DFT results

HfCu (space group P4/nmm) by DFT-PBEsol → net moment 0.00 μB per atom
ThHf₂O₆ (space group P3̄1m) by PBE0 → net moment 0.00 μB per atom
Ba₃Ag₈ (space group Immm) by DFT-r2SCAN → net moment 0.00 μB per atom
BaZnOTe (space group P6₃mc) by HSEsol → net moment 0.00 μB per atom
TlAlAs2S5 (space group P1) by DFT-r2SCAN → net moment 0.00 μB per atom
BaZr₂Si₈N₁₄ (space group P3m1) by DFT-r2SCAN → net moment 0.00 μB per atom
MnCo (space group P4/mmm) by DFT-r2SCAN → net moment 0.52 μB per atom
MnSb2O6 (space group P-31m) by r²SCANh → net moment 0.00 μB per atom [measured: saturation moment per atom 0.5444 μB (powder, in a saturating field, 2.4 K, pulsed-field magnetisation up to 25 T)]
InCrO₃ (space group P2₁/c) by r²SCAN+U (remark: the magnetic order is undecided) → net moment 0.60 μB per atom
Rh₂InSn₂Sb (space group Fmm2) by DFT-r2SCAN → net moment 0.00 μB per atom
Cd(OH)Cl (space group P-3m1) by HSE06+D3 → net moment 0.00 μB per atom
Ta₃Co₃GaSb₂ (space group Imm2) by DFT-r2SCAN → net moment 0.00 μB per atom